Experiment gives Si3N4 (P63) a formation enthalpy of -828 kJ/mol (powder, 298.15 K, fluorine combustion calorimetry). AM05 gives willemite-II trisilicon tetranitride an E_f of -1.06 eV per atom. PET-OMat-S (machine-learned potential) gives TiWNi4 in F-43m an E_f of -0.13 eV per atom. r2SCAN predicts that V₂ZrTi₂N₅ in Cm (remark: doubtful: it includes the strain energy of another functional's geometry) has an E_f of -1.60 eV per atom. PBE+D3(BJ) gives TaReSe₄ in P6̄m2 an E_f of -0.47 eV per atom. PW91 predicts that TiRh₂CuAl₈ in Cmmm (remark: doubtful: it includes the strain energy of another functional's geometry) has an E_f of -0.38 eV per atom. SevenNet-l3i5 (machine-learned potential) predicts that Pt2IrAg in C2/m has an E_f of 0.17 eV per atom. PBEsol gives ScCdInO₄ in R3m an E_f of -2.14 eV per atom. r2SCAN predicts that BaCaSn₂O₆ in Pm (remark: doubtful: it includes the strain energy of another functional's geometry) has an E_f of -2.40 eV per atom.